First-principles data

| compound | space group | case | theory | result | observed |
|---|---|---|---|---|---|
| BaPdO3 | P63/mmc | - | r²SCAN | calculated energy gap 1.8 eV | - |
| Mg7S2Se2Te3 | R3m, No. 160 | (11-20) biaxial strain, ε = -1.5% | HSE06 | atomic volume 28 Å^3/atom | - |
| AgAl4Co2Ru | I4/mmm, No. 139 | - | BEEF-vdW | atomic volume 13 Å^3/atom | - |
| IrLiSiZr | F-43m, No. 216 | - | HSE06 | calculated lowest direct band-gap energy E_dir 2.805 eV | - |
| Cs2H5In | P4/mmm, No. 123 | +2% [110] uniaxial strain, lateral dimensions fixed | GGA-PBEsol | average electron effective mass 0.39 m_0 | - |
| Sc4Pd3 | R-3m | - | GGA-PBEsol | formation energy from the elements -0.7 eV per atom | - |
| Ba2LaO6Ru | P-1, No. 2 | - | M05-2X | maximum site-projected spin moment 2.396 μB | ordered moment 1.96 μB (powder, for Ru, neutron diffraction) |
| LuGa3C3 | Cc | - | HSE06 | average electron effective mass 0.57 m_0 | - |
| CoGaNi2 | P4/mmm, No. 123 | - | GGA-PBEsol | atomic volume 11 Å^3/atom | - |
| B4Cr2Ta | Immm, No. 71 | - | r²SCAN | formation energy from the elements -0.5 eV per atom | - |
| Fr3KBrCl3 | Amm2 | - | HSE06 | formation energy from the elements -2.0 eV per atom | - |
| CdF4H2 | C2/m, No. 12 | - | GGA-PBEsol | length of lattice vector a 10.40 Å; cell length b 3.917 Å; cell parameter along the c axis 3.921 Å; crystal density 4.263 g/cm³; mean NN distance 1.313 Å; lattice parameter β (conventional cell) 111.8 deg | - |
| FH5Rb2Sn | I4mm, No. 107 | ε_[100] = +2.25%, uniaxial | mBJ | calculated energy gap 4.7 eV | - |
| Ag6HfMg3Ti2 | Cmmm, No. 65 | - | PBEsol+DMFT | largest screened d-shell local moment in the paramagnetic phase 0.755 μB; largest instantaneous d-shell magnetic moment 1.808 μB; m*/m_band 1.513 | - |
| Ta4V2Ge5 | Ibam | - | HSE12 | atomic volume 15 Å^3/atom | - |
| CdF6Ir | R-3, No. 148 | - | r²SCAN | modulus of rigidity (Hill average) 13.29 GPa; Young's modulus (Voigt–Reuss–Hill average) 34.60 GPa; elastic stiffness constant C11 38.59 GPa; elastic stiffness constant C12 15.50 GPa; elastic stiffness constant C13 27.82 GPa; elastic stiffness constant C33 60.19 GPa | - |
| MoNb2S2Se4 | P3m1, No. 156 | ε_[11-20] = -1.2%, uniaxial | LDA | N(E) within ~0.2 eV of EF 0.613 states/eV per atom | - |
| ordered Zr0.5Ti0.5Co | Fm-3m, No. 225 | (111) biaxial strain, ε = -1.6% | WC | calculated energy gap 0.0 eV | - |
| ordered Hg0.4Cd0.6S0.8Te0.2 | R3m, No. 160 | - | PET-OMat-S (machine-learned potential) | lowest optical phonon frequency at Γ (imaginary shown as negative) 16.69 cm-1 | - |
| ordered In0.25Ga0.75P0.25As0.75 | P3m1, No. 156 | - | WC | calculated energy gap 0.0 eV | - |
| Cu6ZnGa | P-6m2 | - | GGA-PBEsol | calculated energy gap 0.0 eV | - |
| monoclinic Te2V | - | (010) biaxial strain, ε = +2% | BEEF-vdW | atomic volume 27 Å^3/atom | - |
| GaMg5Mn2 | Pbam, No. 55 | - | r²SCAN | K0 49 GPa | - |
| CaPPd2Si | I4mm, No. 107 | +1% [100] uniaxial strain, lateral dimensions fixed | GGA-PBEsol | calculated energy gap 0.0 eV | - |